Computed values

DFT-PBEsol gives Ga2AlBSb4 (P3m1) (+2% biaxial strain in the (0001) plane) an electronic DOS in a window of about ±0.2 eV centered on the Fermi energy of 0.060 states/eV per atom, an E_strained − E_unstrained of 8.076 meV per atom and a mean in-plane stress σ_∥ (positive = tensile) of 2.396 GPa.
DFT-PBEsol gives MoMn3 (Immm, No. 71) (biaxial ε_∥ = -2.4%, (001) plane) a volume of 12 Å3/atom.
DSH predicts that Sn2HfGeO8 (Immm, No. 71) has a theoretical lowest direct bandgap of 4.547 eV.
DFT-r2SCAN predicts that Ni2LaCaAs2 (P-3m1, No. 164) has a (ρλ)_c of 1083 10⁻¹⁶ Ω m².
HISS gives SnRuIrTi (I-4m2, No. 119) a theoretical bandgap of 0.0 eV.
PET-OMat-S (machine-learned potential) gives AlZn2AgO4 (I-42m, No. 121) a C44 of 43.42 GPa, a Poisson's ratio from the Hill-averaged bulk and shear moduli of 0.374, a polycrystalline longitudinal sound velocity of 5.528 km s⁻¹, a polycrystalline transverse sound velocity of 2.483 km s⁻¹ and a θ_D from the mean sound velocity of 358.0 K.
ωB97X predicts that BN (F-43m) (+1% uniaxial strain along [001]) has a theoretical bandgap of 11.1 eV. In the lab, unstrained BN (cubic (zincblende), F-43m) shows a band gap of 6.0 eV (indirect).
optB86b-vdW gives PtTe2 (P-3m1) (+0.5% uniaxial strain along [11-20]) an electronic DOS in a window of about ±0.2 eV centered on the Fermi energy of 0.429 states/eV per atom, an average Fermi velocity of 5.672 10⁵ m/s, an E_strained − E_unstrained of 0.173 meV per atom and a stress along the uniaxial loading direction (positive for tension) of 0.536 GPa.
DFT-PBEsol predicts that Nb2Ca3O8 (R-3m, No. 166) has a static dielectric constant ε_0 of 43. Measurements on Nb2Ca3O8 (phase not stated) find a static permittivity of 41 (ceramic, at 8.6 GHz).
DFT-PBEsol gives CdZn2SeTe2 (P3m1) a ΔH_f of -0.4 eV atom⁻¹.
DFT-PBEsol gives NbSe (P6_3/mmc, No. 194) (remark: without LO-TO splitting) a highest Γ-point phonon frequency of 243 cm-1.
vdW-DF2 predicts that CuAl4 (R-3m) has a volume of 16 Å3/atom.
SG4 gives AgY2Cd (P4/mmm, No. 123) a lowest q = 0 optical phonon frequency ν_opt (minus sign if imaginary) of 79.23 cm-1.
vdW-DF predicts that LuSc2InN4 (I4/mmm) (remark: doubtful: it includes the strain energy of another functional's geometry) has a ΔH_f of -1.5 eV atom⁻¹.
optPBE-vdW gives Ni3Si2 (R-3m, No. 166) a ΔH_f of -0.4 eV atom⁻¹. Measurements on Ni3Si2 (orthorhombic, Cmc21) find a formation enthalpy of -224 kJ/mol (298 K).
DFT-PBEsol gives ZrNi2Si2 (I4/mmm) (-0.75% biaxial strain in the (110) plane) a volume of 13 Å3/atom. Experimentally, unstrained ZrNi2Si2 (I4/mmm) has a volume of 13.61 Å³/atom (diffraction).
G0W0+BSE predicts that LaHBr2 (P6_3/mmc, No. 194) (remark: doubtful) has a lowest direct exciton binding energy of 0.697 eV, an excitation energy of the lowest-lying bright excitonic state of 5.301 eV and a 589 nm refractive index with excitonic contributions included of 2.067.
DFT-PBEsol gives SnAgCl3 (P1, No. 1) a Hill shear modulus of 2.84 GPa, a VRH-averaged elastic modulus E of 7.99 GPa, a Poisson's ratio from the Hill-averaged bulk and shear moduli of 0.406, a polycrystalline longitudinal sound velocity of 2.224 km s⁻¹ and a polycrystalline transverse sound velocity of 0.884 km s⁻¹.
DFT-r2SCAN gives Al2AgPdTi2 (P-6m2, No. 187) a volume of 16 Å3/atom.
PET-OMat-S (machine-learned potential) gives MoV2 (Fmmm, No. 69) (remark: without LO-TO splitting) a highest Γ-point phonon frequency of 241 cm-1.
vdW-DF2 gives Si2SSe3 (Cm, No. 8) an effective mass of electrons of 0.76 m_0.
DFT-PBEsol predicts that zinc-blende CdS (F-43m, No. 216) (+6.75% shear deformation between [001] and [110]) (remark: without LO-TO splitting) has a highest Γ-point phonon frequency of 233 cm-1. In experiments on CdS (F-43m), the highest zone-centre phonon is 246 cm⁻¹ (film, 4.1 nm, 100 K, in situ resonant Raman).
r2SCAN+rVV10 gives Al6SbAs5 (Cm, No. 8) (remark: doubtful: the gap is so narrow that the bands may be inverted) a m_h* (harmonic average over directions) of 0.210 m_0.
DFT-PBEsol predicts that HfNa2Rb2Te4 (C222, No. 21) has a m_h* (harmonic average over directions) of 0.831 m_0.